Calculated properties

Q: What does HSE06 give for stannite Ag2ZnSnS4?
A: The calculated max. energy gap near EF is 1.389 eV and the calculated E_LUMO − E_HOMO is 1.389 eV.

Task: estimate the rev-vdW-DF2 result for a 2D sheet of ordered GaSe0.75S0.25 [Cm, #8] (2 layers) (remark: doubtful).
Answer: E_vac − E_CBM 4.36 eV

Q: What does r2SCAN+SOC give for the (001) surface of MgZrSb [I4/mmm] (14.7 Å film) (remark: doubtful: it includes the strain energy of another functional's geometry)?
A: The surface energy γ is 0.57 J m-2.

Task: estimate the HSE06 result for RhPd4(10-11) [R-3m, #166] (9.4 Å film).
Answer: calculated band-gap energy 0.00 eV

Task: estimate the MACE-MPA-0 (machine-learned potential) result for SnSi5Ge8 [Cm, #8].
Answer: volume per atom 22.8 Å³ per atom

Q: What does r²SCAN give for silver replacing rhodium (Ag_Rh) (9-fold site) in ZrRhSn [P-62c, #190] (1 in 12)?
A: The substitutional energy is 2.44 eV.

Task: estimate the PBEsol result for the (001) surface of lisiguangite (CuPtBiS3) (12.5 Å film).
Answer: calculated band-gap energy 0.54 eV

Task: estimate the TASK result for Ti2Pd2GaBi(110) [I-42d, #122] (8.6 Å film).
Answer: E_vac − E_CBM 3.55 eV

Q: What does HSE06 give for Ti2V2GaS8(110) [Imm2, #44] (4.8 Å film) (remark: doubtful: it includes the strain energy of another functional's geometry)?
A: The surface energy γ is 0.29 J m-2.

Q: What does r2SCAN+SOC give for LaAuGa2Al4 [P4/mmm, #123]?
A: The density of states N(E) averaged over approximately EF ± 0.4 eV is 0.228 states/eV per atom.

Task: estimate the r2SCAN+D3(BJ) result for ordered SnS0.25Se1.75 [Cm, #8].
Answer: a-axis lattice constant 14.05 Å, b-axis lattice constant 3.808 Å, lattice constant c 13.17 Å, ρ_calc 5.656 g/cm3, mean nearest-neighbor separation 2.673 Å and angle between the a and c axes of the conventional cell 118.0 degrees

Task: estimate the HSE06 result for Si substituting for Al (next to 4 P) in InAl2P2Sb [Imm2] (1 in 10).
Answer: calculated max. energy gap near EF 1.012 eV and calculated E_LUMO − E_HOMO 0.000 eV

Q: What does r²SCAN give for Al substituting for Sn (next to 3 Ge and 1 Si) in Sn2Ge7Si7 [Pm] (1 in 4)?
A: The calculated E_LUMO − E_HOMO is 0.000 eV.

Task: estimate the r²SCAN result for La3V2N6 [I4/mmm].
Answer: a-axis lattice constant 3.902 Å, lattice constant c 20.00 Å, ρ_calc 6.572 g/cm3, mean nearest-neighbor separation 2.079 Å and shortest interatomic distance 1.782 Å
As measured, La3V2N6 (I4/mmm) has a = 3.905, c = 20.215 Å (diffraction).

Q: What does PBEsol give for Fe substituting for Ga in InGaZnO4 [R3m] (1 in 7)?
A: The total spin moment per cell is 5 Bohr magnetons and the maximum atom-resolved spin moment is 3.765 Bohr magnetons.

Task: estimate the PBEsol result for Al2S3 [C2/m, #12].
Answer: enthalpy of formation -1.08 eV atom⁻¹
Experimentally, Al2S3 (P61) has a formation enthalpy of -172.9 kcal/mol (298 K, combustion microbomb calorimetry).